First-principles data

GGA-PBEsol run on C40 vanadium disilicide (P6₄22, hexagonal) finished: incompressibility = 188 GPa; vs experimental value: bulk modulus = 167.2 GPa (single crystal, Hill average of measured single-crystal elastic constants)